DFT results

Calculations on ordered TaW0.5Mo0.5 [P4/mmm] with r2SCAN meta-GGA yield a volume of 16.7 Å³ per atom. Calculations on PbCa3Te2Br4 [Pm] with r2SCAN+rVV10 yield a volume of 33.1 Å³ per atom. With HSE06 hybrid DFT, we obtain for AlScO3 [R3c] a volume of 9.8 Å³ per atom. Experimentally, AlScO3 (Pnma) has a volume of 9.30 Å³/atom (283 K, diffraction). With mBEEF, we obtain for ZnRh5 [P4/mmm] (+1.6% biaxial strain in the (001) plane) a volume of 13.7 Å³ per atom. Calculations on Ga4Se3S [P63mc] (+1.2% biaxial strain in the (0001) plane) with r2SCAN+D3(BJ) yield a volume of 24.2 Å³ per atom. Calculations on RhAcH6 [R-3m] (-1% biaxial strain in the (0001) plane) with PBEsol+SOC yield a volume of 9.5 Å³ per atom. Calculations on NiFe5 [P2/m] with HISS yield a volume of 12.8 Å³ per atom. Calculations on Mg3Zn3S4Se2 [P4mm] with DFT (PBEsol) yield a volume of 17.6 Å³ per atom. Calculations on L12 Ir3Zr with DFT (PBEsol) yield a volume of 15.2 Å³ per atom. Experimentally, it has a volume of 15.33 Å³/atom (diffraction). Calculations on MoFeLaC2 [I-4m2] with TM yield a volume of 13.5 Å³ per atom. Calculations on B2NAs [P-4m2] (+0.8% uniaxial strain along [001]) with r2SCAN meta-GGA yield a volume of 9.6 Å³ per atom. Calculations on Li4AgNI2 [Immm] with DFT (PBEsol) yield a volume of 20.5 Å³ per atom. With r2SCAN meta-GGA, we obtain for AlPt [C2/m] a volume of 14.6 Å³ per atom. With SevenNet-0 (machine-learned potential), we obtain for AlCuPt2 [P4/mmm] a volume of 14.2 Å³ per atom. With MS-B86bl, we obtain for HfV3P2 [I4mm] (-0.75% biaxial strain in the (110) plane) a volume of 13.8 Å³ per atom. With DFT (PBEsol), we obtain for InAlZnTi3 [I4/mmm] a volume of 16.3 Å³ per atom. Calculations on ScInN2 [P-3m1] with DFT (PBEsol) yield a volume of 11.9 Å³ per atom. Calculations on GaBP2 [P3m1] (+1.6% biaxial strain in the (10-10) plane) with DFT (PBEsol) yield a volume of 15.9 Å³ per atom. Calculations on ZnSe (+0.5% uniaxial strain along [110]) with DFT (PBEsol) yield a volume of 22.4 Å³ per atom. Measurements on unstrained ZnSe (F-43m) find a volume of 22.76 Å³/atom (diffraction). Calculations on AgAlSe2 [P-4m2] with MACE-MPA-0+D3(BJ) (machine-learned potential) yield a volume of 24.2 Å³ per atom. When AgAlSe2 (I-42d) is measured, the volume is 23.83 Å³/atom (diffraction). With PET-MAD-S 1.6 (machine-learned potential), we obtain for TiGeO4 [Cmmm] (-0.75% uniaxial strain along [001]) a volume of 9.9 Å³ per atom. With SCAN+rVV10, we obtain for Be3HgS2Se2 [Pmm2] a volume of 18.1 Å³ per atom. With r2SCAN meta-GGA, we obtain for Al8CuTi2 [P4/mmm] a volume of 15.6 Å³ per atom. Calculations on Mo5Ta3 [Fmmm] with PET-MAD-S 1.6 (machine-learned potential) yield a volume of 16.5 Å³ per atom.